First-principles data

According to r2SCAN, Ru$_{2}$BaGe$_{2}$ [Fddd] (at 3 GPa) has an average volume per atom of 21.0 Å^3/atom. At the PET-OMat-S (machine-learned potential) level, HgCdMg$_{2}$Te$_{4}$ [I-4] ((001) plane strained biaxially by -3%) shows an average volume per atom of 34.6 Å^3/atom. At the rSCAN level, rock-salt ScP [Fm-3m] shows an average volume per atom of 18.7 Å^3/atom. In the lab, ScP (Fm-3m) shows a volume of 18.74 Å³/atom (diffraction). At the SevenNet-0 (machine-learned potential) level, LuB$_{12}$ [Fm-3m] shows an average volume per atom of 8.0 Å^3/atom. At the HSE06+D3 level, Zn$_{3}$SiO$_{2}$F$_{6}$ [P-3m1] shows an average volume per atom of 12.5 Å^3/atom. At the OFR2 level, NiCoP [P4/nmm] ((100) plane strained biaxially by +3%) shows an average volume per atom of 10.9 Å^3/atom. At the r2SCAN level, ordered Cd$_{0.75}$Mg$_{0.25}$Se [R3m] shows an average volume per atom of 28.2 Å^3/atom. At the rev-vdW-DF2 level, TiP$_{2}$O$_{6}$F$_{2}$ [P-3] shows an average volume per atom of 13.1 Å^3/atom.